Simulation summary

formula, space group, system, theory, remark, result, experiment
Sr3Hg2In9, "Immm, no. 71", -, r2SCAN, -, E_form -0.43 eV per atom, -
germanium oxide, "Fdd2, no. 43", -, r2SCAN, -, density 3.38 g/cm³; decomposition energy (negative if stable) 159 meV/atom; crystal binding energy relative to isolated atoms 4.85 eV per atom, "GeO2 (phase not stated): density = 4.228 g/cm³ (given as specific gravity), cohesive energy = 5.01 eV per atom (heats of formation)"
(1 0 0) LaBi5O9 surface, "Cm, no. 8", -, r²SCAN+rVV10, may be polar, γ_surf 0.57 J m-2, -
normal spinel magnesium aluminum oxide, -, "temperature: 300, grain: 20, mass of: Mg, mass: 109.8", "Boltzmann equation in r²SCAN, with Mg's mass set to 109.8", -, "orientationally averaged lattice thermal conductivity κ_lat with boundary scattering in 20 nm grains and the mass of one element changed (r²SCAN-BTE, T = 300 K) 8.08 W m-1 K-1", -
Y3ZrN4, "R-3m, no. 166", -, r2SCAN, -, V/N 13.9 Å^3/atom, -
GaGeI, "Cmcm, no. 63", -, r²SCAN+rVV10, -, E_form -0.28 eV per atom, -
ZnAl2S4, Fd-3m, -, r2SCAN, -, V/N 17.9 Å^3/atom, volume = 17.88 Å³/atom (diffraction)
RhGeTe, Pbca, -, "r²SCAN, intrinsic part, bands filled at 300 K", -, collinear spin Hall conductivity from r2SCAN with spins parallel to the spin current 1 ħ/e S/cm; spin Hall conductivity (r2SCAN) 3 ħ/e S/cm, -